Computed values

Formula & Space group & Method & V/N [Å³/atom] & measured \\
\hline
AlSc3O & #221 & r2SCAN+rVV10 & 17 & - \\
NiFeP2 & #11 & DFT (PBEsol) & 11 & - \\
NaGaTe2 & Fdd2 & r2SCAN+rVV10 & 31 & - \\
Sb2Se3 & P-3m1 & hybrid DFT (HSE06) & 29 & Sb2Se3 (Pnma): volume = 26.92 Å³/atom (diffraction) \\
Sc2Dy3S6 & #12 & DFT (PBEsol) & 21 & - \\
ScAgCl4 & #13 & r2SCAN+D4 & 24 & - \\
Sb4As3O16P & #11 & DFT (r2SCAN) & 15 & - \\
PdAs & #221 & DFT (r2SCAN) & 16 & - \\
TaNiTe5 & Cmcm & r2SCAN+rVV10 & 27 & - \\
Ga3CdSb4 & #215 & DFT (r2SCAN) & 30 & - \\
ZnK4P2 & #166 & DFT (r2SCAN) & 34 & volume = 34.53 Å³/atom (diffraction) \\
InBaRbAs2 & #36 & hybrid DFT (HSE06) & 35 & - \\
TiKRb2OF5 & #79 & DFT (r2SCAN) & 17 & - \\
LaThN2Br & P3m1 & DFT (r2SCAN) & 22 & - \\
CdCaS2 & #166 & hybrid DFT (HSE06) & 22 & - \\
rock-salt CsH & Fm-3m & DFT (r2SCAN) & 33 & volume = 32.40 Å³/atom (diffraction) \\